{"formula": "Zn2HfGeO6", "sg": "R3", "case": "Nb substituting for Ge, 1 in 4", "xc": "DFT (PBEsol)", "substitution energy [eV]": -1.69}
{"formula": "Be3ZnSTe3", "sg": "R3m", "xc": "RPBE", "electron effective mass [mₑ]": 0.26}
{"formula": "HgAg5SbO6", "sg": "P-31c", "case": "neutral antisite antimony on the silver sublattice (3-fold site), 26 atoms/cell", "xc": "DFT-LDA", "calculated electronic gap between occupied and empty levels [eV]": 0.077}
{"formula": "Ga2NAs", "sg": "R3m", "case": "C substituting for N, 1 in 7", "xc": "DFT (PBEsol)", "D(E) averaged from about 0.4 eV below to about 0.4 eV above EF [states/eV per atom]": 0.131}
{"formula": "β-Co", "xc": "DFT (PBEsol)", "DOS(EF) [states/eV per atom]": 1.189, "mean carrier speed at the Fermi energy [10⁵ m/s]": 3.732, "spin polarisation near the Fermi level [%]": -75.39, "maximum local spin moment [Bohr magnetons]": 1.612, "measured": "Co (cubic close-packed (fcc), nanocrystalline, Fm-3m): ordered moment 1.8 μB (film, 21.6 nm, for Co, 300 K, SQUID magnetometry)"}
{"formula": "δ′-Al3Li(111) surface", "case": "14.0-Å-thick slab", "xc": "DFT (PBE)", "mean nearest-neighbour distance [angstrom]": 2.815, "z_max − z_min of the slab's atomic positions [angstrom]": 11.99, "shortest interatomic distance d_min [angstrom]": 2.801}
{"formula": "VMoN2", "sg": "P63/mmc", "case": "neutral V vacancy, 32-atom cell, from the pure elements", "xc": "DFT (PBE)", "formation energy E_f [eV]": 4.28}
{"formula": "Al2GaIn3N6", "sg": "P3m1", "case": "neutral antisite aluminum on the indium sublattice (site 2 of 3), 36-atom cell, μi = μi(pure element)", "xc": "PET-OMat-S (machine-learned potential)", "formation energy E_f [eV]": -3.24}